{"compound": "BaEuTi2O6", "space_group": "I-42m", "method": "LDA", "remark": "doubtful", "density of states within about 0.4 eV of the Fermi level [states/eV per atom]": 0.591, "spin polarisation near the Fermi level [%]": 66.57}
{"compound": "Cd2RbCsF6", "space_group": "Fm-3m, No. 225", "method": "PBE", "static permittivity": 13.1}
{"compound": "CrSiTe3", "space_group": "R-3", "system": "sheet, 2 layers", "method": "LDA", "ionization potential [eV]": 5.30}
{"compound": "AlGa2AsNP", "space_group": "C2221, No. 20", "method": "PBE", "mean electron mass [electron masses]": 0.10}
{"compound": "cubic Laves phase Zn2Hf", "system": "point defect Cu_Zn, 25% Cu doping", "method": "optB88-vdW", "density of states within about 0.4 eV of the Fermi level [states/eV per atom]": 0.988}
{"compound": "PtAg", "space_group": "P4/mmm, No. 123", "method": "EAM (force field)", "remark": "doubtful: the cell and its end members may not have kept one structure", "energy of mixing from Pt and Ag in the Fm-3m structure [meV/atom]": 241.3}
{"compound": "GeC5Si2", "space_group": "Cm, No. 8", "system": "(010) face, 6.0 Å slab", "method": "PET-OMAD-S (machine-learned potential)", "surface energy [J/m²]": 2.18}
{"compound": "lanthanum hexaboride", "space_group": "Pm-3m, No. 221", "system": "point defect B_i^{0}, supercell of 28 atoms, under boron-rich conditions", "method": "PBEsol", "defect formation energy [eV]": 4.09}
{"compound": "Al3SbAs2", "space_group": "P3m1, No. 156", "system": "(11-20) face, 8.3 Å slab", "method": "PBE", "electron affinity [eV]": 4.16}
{"compound": "MnFeNi2", "space_group": "I-4m2", "method": "PBE", "volume [Å³ per atom]": 11.8}
{"compound": "fcc palladium", "system": "(111) face, 6.7 Å slab", "observed": "Pd (fcc, Fm-3m): mean surface energy = 2.1 J/m²", "method": "r2SCAN", "remark": "doubtful: it includes the strain energy of another functional's geometry", "surface energy [J/m²]": 1.54}
{"compound": "TiSrBaO4", "space_group": "I4mm, No. 107", "method": "PBEsol", "remark": "without LO-TO splitting", "top optical phonon [cm⁻¹]": 547}
{"compound": "In3P2As", "space_group": "P3m1", "system": "neutral Li interstitial, 24-atom cell", "method": "SCAN", "calculated widest gap near the Fermi level [eV]": 0.506, "calculated gap between filled and empty levels [eV]": 0.000}
{"compound": "matlockite-type SrFCl", "space_group": "P4/nmm, No. 129", "method": "PBE+D3(BJ)", "calculated band gap [eV]": 5.95}
{"compound": "24H-cadmium iodide", "space_group": "P3m1, No. 156", "system": "free-standing 2D crystal, layer count 4", "method": "PBE+D3(BJ)", "mean electron mass [electron masses]": 0.61}
{"compound": "Hf2ZrCN2", "space_group": "P-3m1", "system": "(10-10) surface, 8.4 Å film", "method": "PBEsol", "mean distance to the nearest neighbour [Å]": 2.124, "distance between the film's outermost nuclei [Å]": 7.030, "shortest distance between two atoms [Å]": 2.021}
{"compound": "Sn3HfSe8", "space_group": "P-3m1, No. 164", "system": "free-standing 2D crystal, layer count 3", "method": "optB88-vdW", "calculated band gap [eV]": 0.27}
{"compound": "SnPbS2", "space_group": "R-3m, No. 166", "system": "point defect V_Sn^{0}, 28-atom supercell, elemental reference states", "method": "PBE", "defect formation energy [eV]": 1.23}
{"compound": "AgTlSe", "space_group": "Pnma", "system": "Sb substituting for Se, 1 in 8", "method": "PBE", "lattice constant a [Å]": 8.570, "lattice constant b [Å]": 4.683, "lattice constant c [Å]": 7.702, "mean distance from the doped site to its 3 nearest neighbours [Å]": 2.780, "change in volume per atom [%]": 1.449}
{"compound": "β-bismuth tetratitanate", "system": "point defect P_O (site 2 of 6), 4.55% P doping", "method": "LDA+U", "remark": "doubtful", "net spin moment of the cell [μB]": 1, "largest spin moment on one atom [μB]": 0.570}
{"compound": "MoSeTe", "space_group": "P-6m2, No. 187", "system": "point defect Mo_Se^{0}, 24-atom supercell, elemental reference states", "method": "LDA", "remark": "doubtful: it includes the strain energy of another functional's geometry", "defect formation energy [eV]": 5.46}
{"compound": "AlFeBi2O6", "space_group": "R3, No. 146", "system": "point defect Mg_Al, 1 in every 4 substituted", "method": "PBEsol", "net spin moment of the cell [μB]": 19, "largest spin moment on one atom [μB]": 3.941}
{"compound": "Sn2Ge3", "space_group": "Cm, No. 8", "method": "r2SCAN+D3(BJ)", "density of states within about 0.4 eV of the Fermi level [states/eV per atom]": 0.058}
{"compound": "Sn2CuPt", "space_group": "Pnnm, No. 58", "system": "(010) face, 3.5 Å slab", "method": "PBEsol", "work function [eV]": 4.40}
{"compound": "Mo4S3Se5", "space_group": "Pm, No. 6", "system": "point defect As_Se (site 2 of 5), 20% As doping", "method": "PBE+D3(BJ)", "lattice constant a [Å]": 5.604, "lattice constant b [Å]": 3.219, "lattice constant c [Å]": 12.31, "mean distance from the doped site to its 3 nearest neighbours [Å]": 2.544, "change in volume per atom [%]": -1.773}
{"compound": "In2WO6", "space_group": "P42/mnm", "system": "(001) surface, 4.8 Å film", "method": "HSE06", "ionization potential [eV]": 6.03}
{"compound": "Cu3BrI2", "space_group": "Imm2", "method": "PBE", "lattice constant a [Å]": 4.233, "lattice constant b [Å]": 12.67, "lattice constant c [Å]": 5.938, "density [g/cm³]": 5.466, "mean distance to the nearest neighbour [Å]": 2.551, "shortest distance between two atoms [Å]": 2.517}
{"compound": "FeMnPBr", "space_group": "Pmm2, No. 25", "method": "rVV10", "lattice constant a [Å]": 3.352, "lattice constant b [Å]": 3.795, "lattice constant c [Å]": 5.849, "density [g/cm³]": 4.947, "mean distance to the nearest neighbour [Å]": 2.339, "mean spacing of the layers [Å]": 5.849}
{"compound": "NbTaN2", "space_group": "Pc, No. 7", "method": "PBE", "hole mass (harmonic mean over directions) [m_e]": 0.178, "shear modulus (Hill average) [GPa]": 242.2, "Young's modulus (Hill average) [GPa]": 582.0, "highest zone-centre vibration of the computed cell [cm⁻¹]": 579.8, "energy of mixing from NbN and TaN in the I41md structure [meV/atom]": -3.358, "Poisson's ratio (Hill average)": 0.201}
{"compound": "In5P4Sb", "space_group": "R3m, No. 160", "system": "(11-20) face, 6.4 Å slab", "method": "PBEsol", "electron affinity [eV]": 4.62}
{"compound": "NbSi2C3", "space_group": "Cmc21", "method": "PBE", "remark": "doubtful: the cell and its end members may not have kept one structure", "energy of mixing from SiC and NbC in the P63mc structure [meV/atom]": 333.1}
{"compound": "silver thiophosphate", "space_group": "Pmn21, No. 31", "observed": "volume = 21.32 Å³/atom (diffraction)", "method": "r2SCAN", "volume [Å³ per atom]": 21.3}